Calculated properties

Formula, Symmetry, Theory, Result, experiment
Fe1 Mo1 O4, "I4₁md, tetragonal", r2SCAN+U, net magnetization 0.00 μB/atom, -
Br1 Hg1 I1, "Cmc2₁, orthorhombic", r2SCAN+rVV10, calculated density 6.35 g cm⁻³; formation energy with respect to competing phases 7 meV/atom; cohesive energy 1.66 eV atom⁻¹, -
Ag2Se, Im-3m, GGA-PBE, heat of formation 0.04 eV atom⁻¹, "Ag2Se (P212121): formation enthalpy -43 kJ/mol (298 K, thermochemical tables)"
Mn1 O6 Sn2, "P4₂/mnm, tetragonal", GGA-PBE, net magnetization 0.33 μB/atom, -